{"compound": "monoclinic VSnS4", "space_group": "C2/m", "method": "r²SCAN", "net moment [μB per atom]": 0.17}
{"compound": "tetragonal Fe5B2Si", "space_group": "I4/mcm", "system": "under uniaxial strain of +0.75% in the [001] direction", "experiment": "unstrained Fe5B2Si (tetragonal Cr5B3 type, I4/mcm): saturation moment per atom 1.133 μB (ceramic, 5 K, SQUID magnetometry)", "method": "AM05", "net moment [μB per atom]": 1.10}
{"compound": "Ti3Co3SiGe2", "space_group": "P-6", "method": "GGA-PBEsol", "net moment [μB per atom]": 0.01}
{"compound": "nickel", "experiment": "saturation moment per atom 0.61 μB (fcc, 0 K)", "method": "AM05", "net moment [μB per atom]": 0.63}